DFT results

Formula, Space group, System, Functional, Volume [Å³ per atom], measured
Ti3Hf2C2N3, #160, (0001)-plane biaxial strain: +1.2%, DFT-PBE, 11.0, -
IrPdNi2Si4, #6, (010)-plane biaxial strain: -1%, PET-OMat-S (machine-learned potential), 13.5, -
Pt2Ni2GeSi3, #6, (010)-plane biaxial strain: +2%, PET-OMat-S (machine-learned potential), 14.3, -
NbTaC2, R-3m, -, DFT-PBE, 11.2, -
YScN2, #12, -, PET-MAD-S 1.6 (machine-learned potential), 13.1, -
Ba2TiSnO6, #25, (001)-plane biaxial strain: -1%, DFT-PBE, 13.8, -
CdHgCl2Br2, #11, [010] axis strained uniaxially by -0.8%, PBE+D3(BJ), 27.7, -
ordered Si0.5Ge0.2Sn0.3, #160, (0001)-plane biaxial strain: -3%, GFN1-xTB (tight binding), 24.6, -
NiCo3, #221, -, PET-OMat-S (machine-learned potential), 10.8, -
ordered Sc0.5In0.5N, #156, -, DFT-PBE, 12.3, -
SnC, P3m1, -, SevenNet-l3i5 (machine-learned potential), 16.4, -
PbSiGe2, #115, -, DFT-PBEsol, 25.8, -
Ta, Im-3m, -, RPBE, 18.7, volume = 18.06 Å³/atom (diffraction)
CuGaTi2O6, #146, [1-100] axis strained uniaxially by +1.6%, SevenNet-0 (machine-learned potential), 10.6, -
MgZnCu, #74, [100] axis strained uniaxially by +3.6%, DFT (LDA), 14.3, -
LaPdGa6, P4/mmm, -, MACE-MPA-0 (machine-learned potential), 19.7, -
Ge2SiC, P3m1, +3% biaxial strain in the (0001) plane, PET-MAD-S 1.6 (machine-learned potential), 17.3, -
L10 iron palladium, -, at 5 GPa, DFT-r2SCAN, 13.4, -
zinc orthostannate, #55, (001)-plane biaxial strain: -0.5%, DFT-PBE, 12.0, -
ordered AlAs0.5Sb0.5, #160, (10-10)-plane biaxial strain: +1.6%, DFT-PBE, 27.4, -
MoSiC2, #160, (10-10)-plane biaxial strain: +2.4%, DFT-PBE, 12.1, -
HfPtSe4, #10, -, vdW-DF-cx, 22.9, -
KCdSb, P4/nmm, +0.75% uniaxial strain along [110], AM05, 31.8, -
La2LuAlO6, #12, [001] axis strained uniaxially by -0.8%, DFT-r2SCAN, 12.7, -